{"formula": "Zr15MnSi16 (zirconium manganese silicide)", "sg": "C2, No. 5", "xc": "DFT (r2SCAN)", "E_f [eV atom⁻¹]": -0.9}
{"formula": "W-Rh compound WRh3", "sg": "P6_3/mmc, No. 194", "case": "elements: metals", "xc": "DFT (r2SCAN)", "minimum swap energy ΔE_swap over pairs of unlike atoms [eV]": 1.32}
{"formula": "Nb7CrSi8O32", "sg": "I-42m, No. 121", "xc": "DFT (r2SCAN)", "volume per atom [A^3/atom]": 10}
{"formula": "LaBiO3 (lanthanum bismuth oxide)", "sg": "R3c, No. 161", "xc": "B3LYP", "net spin moment [Bohr magnetons per atom]": 0.0}
{"formula": "TlMo3S3", "sg": "P63/m", "xc": "DFT (r2SCAN)", "calculated bandgap [eV]": 0.0}
{"formula": "lithium diselenide", "sg": "P-1, No. 2", "xc": "r2SCAN+rVV10", "volume per atom [A^3/atom]": 21}
{"formula": "Be2SeS", "sg": "P-4m2", "xc": "DFT (r2SCAN)", "E_f [eV atom⁻¹]": -1.1}
{"formula": "AgMg2GaS4 (silver magnesium gallium sulfide)", "sg": "I-42m, No. 121", "xc": "DD-RSH-CAM", "calculated fundamental gap at the DD-RSH-CAM level [eV]": 4.09}
{"formula": "Fe-Ni-Ga compound Fe3Ni4Ga", "sg": "I4/mmm, No. 139", "xc": "DFT (r2SCAN)", "rigidity modulus [GPa]": 79, "Young's modulus E [GPa]": 208}
{"formula": "Nb4O5 (niobium oxide)", "sg": "P4_2/nmc, No. 137", "case": "interstitial Cl atom", "xc": "DFT (r2SCAN)", "remark": "may include the filling of a band", "binding energy for single-Cl insertion [eV]": -4.11}
{"formula": "copper molybdate-III", "sg": "P-1, No. 2", "xc": "DFT (r2SCAN)", "volume per atom [A^3/atom]": 11, "experiment": "volume = 11.13 Å³/atom (diffraction)"}
{"formula": "rhombohedral lead zirconate", "sg": "R3m, No. 160", "xc": "DFT (r2SCAN)", "density [g/cm3]": 7.81, "ΔE vs. competing phases [meV per atom]": 34, "atomization energy per atom [eV atom⁻¹]": 6.12, "experiment": "PbZrO3 (Pbam): density = 8.3 g/cm³"}
{"formula": "Ca12HfTi11(BO3)24", "sg": "P-1", "xc": "DFT (r2SCAN)", "density [g/cm3]": 3.42, "ΔE vs. competing phases [meV per atom]": 5, "atomization energy per atom [eV atom⁻¹]": 6.67}
{"formula": "NaAg4F5 (sodium silver fluoride)", "sg": "I4/m, No. 87", "xc": "DFT (r2SCAN)", "calculated bandgap [eV]": 0.7}
{"formula": "Ca-Mg-Ti-Bi compound Ca16Mg7TiBi16", "sg": "P1, No. 1", "xc": "r2SCAN+rVV10", "bulk modulus B0 [GPa]": 33}
{"formula": "lithium hexafluoroarsenate", "sg": "R-3, No. 148", "xc": "r2SCAN+rVV10, averaged at 300 K", "mean hole effective mass mh* [m_0]": 22.28}
{"formula": "Rh3Te8 (rhodium telluride)", "sg": "R-3, No. 148", "case": "(02-21) face", "xc": "r2SCAN+rVV10", "E_surf [J/m^2]": 0.8}
{"formula": "K2Si4O9", "sg": "P-1", "case": "(011) surface", "xc": "DFT (r2SCAN)", "semilocal EA [eV]": -0.59, "semilocal IP [eV]": 4.54}
{"formula": "FeCd11As24 (iron cadmium arsenide)", "sg": "C222, No. 21", "case": "(001) face", "xc": "r2SCAN+rVV10", "remark": "may be polar", "E_surf [J/m^2]": 0.7}
{"formula": "Zn5Te4Se", "sg": "I-4, No. 82", "xc": "r2SCAN+rVV10", "density [g/cm3]": 5.66, "ΔE vs. competing phases [meV per atom]": 9, "atomization energy per atom [eV atom⁻¹]": 2.70}
{"formula": "GaTiTaO6 (gallium titanium tantalum oxide)", "sg": "P4_2nm, No. 102", "xc": "DFT (r2SCAN)", "net spin moment [Bohr magnetons per atom]": 0.0}
{"formula": "Li6Mn15O32 (lithium manganese oxide)", "sg": "C2/m, No. 12", "xc": "r2SCAN+U", "density [g/cm3]": 4.22, "ΔE vs. competing phases [meV per atom]": 26}
{"formula": "SrO3", "sg": "Aea2", "xc": "hybrid DFT (HSE06)", "calculated bandgap [eV]": 4.5}
{"formula": "Ta-W compound Ta3W", "sg": "Immm, No. 71", "case": "(114) face", "xc": "DFT (r2SCAN)", "E_surf [J/m^2]": 3.1}